* ordered Hf$_{0.5}$Ti$_{0.5}$MoN (Pm), V$_{Mo}^{0}$ (site 1 of 2), 24-site supercell: HISS (remark: doubtful: the average over energy may be far from the value at the Fermi level itself, and can even change the other way) electronic density of states near the Fermi level (within about 0.4 eV) 0.293 states/eV per atom
* GdScO3 (P21/m): r²SCAN atomic volume 14.0 Å^3/atom [experiment: GdScO3 (Pnma): volume = 12.47 Å³/atom (diffraction)]
* Zr$_2$TiS$_6$, V$_{Zr}^{0}$ in a sheet, 27-site supercell: r²SCAN calculated largest spacing between adjacent energy levels near the Fermi level 1.151 eV, calculated E$_{LUMO}$ − E$_{HOMO}$ 1.151 eV
* D022 VAl3 (I4/mmm), Sc substituting for V, 1 in 9: HSE substitution energy E$_{sub}$ 0.76 eV
* La$_5$PtZn$_4$ (P4/mmm): PET-OMat-S (machine-learned potential) bulk modulus B$_0$ 49 GPa
* SiGe$_2$N$_4$ (P2$_1$/m), (0 1 0)-oriented surface, 4.5 Å thick layer: optB86b-vdW IP 6.14 eV
* Fr3As (P63/mmc): HSE calculated band-gap energy 0.00 eV
* Ag$_5$In$_2$Sn$_2$ (P-1), (0 1 0)-oriented surface, 5.1 Å thick layer: HSE calculated band-gap energy 0.00 eV